Simulation summary

compound; space group; case; theory; remark; result; experimental value
B1 barium telluride(110) surface; -; 19.7 Å film; r2SCAN; doubtful: it includes the strain energy of another functional's geometry; E_surf 0.6 J/m²; -
Fe1 K1 Se2; C2/c; -; HSEsol; -; "computed largest eigenvalue gap in the neighborhood of the Fermi level 2.002 eV; computed energy of the lowest unoccupied state relative to the highest occupied state 2.002 eV; largest atomic spin magnetic moment 3.610 μB"; ordered moment 3 μB (for Fe, give or take 0.2)
InSb; -; (110) film, about 14 Å thick, with As for the outermost Sb; LDA; -; "average distance from each atom to its closest neighbor 2.710 Å; geometric thickness (center to center of the outermost atoms) 11.48 Å; nearest-neighbor distance between a substituted site and the rest of the film 2.621 Å"; -
Pb1 S2 Sn1; P4/mmm; -; PET-OMat-S (machine-learned potential); -; E_form -0.5 eV per atom; -